Calculated properties

Formula	Space group	System	measured	Functional	Volume [Å³/atom]
Cd2Hg3ZnTe6	P3m1	P3m1 order with 40% unlike pairs	-	PBEsol	33.4
molybdenum mononitride	P6_3/mmc, #194	(0001) biaxial strain, ε = +0.8%	unstrained MoN (P63mc): volume 10.01 Å³/atom (diffraction)	PET-OMat-S (machine-learned potential)	10.2
SrPbZr2O6	Pmm2	+0.8% biaxial strain in the (010) plane	-	PBE	14.9
CoZnO2	Cm	-	-	MACE-MPA-0 (machine-learned potential)	12.4
CrMnTe2	P4/mmm, #123	-	-	LDA	20.7
Ag2ZnSnO4	P-3m1	-	-	PBE	14.8
Cd2ZnSe3	P3m1, #156	-	-	Stillinger-Weber (force field)	25.9
IrCo3Si4	R3, #146	[0001] axis strained uniaxially by +2%	-	PBE	11.7
Sc2Mn2N3Cl3	P-6m2, #187	-	-	PET-OMat-S (machine-learned potential)	16.3
AlGaO3	R3c, #161	-	-	MACE-MPA-0+D3(BJ) (machine-learned potential)	9.1
YLaCl6	P-6, #174	(0001) biaxial strain, ε = +3%	-	r2SCAN	26.1
GaAl3N4	Pm	+1.5% biaxial strain in the (001) plane	-	PBEsol	10.9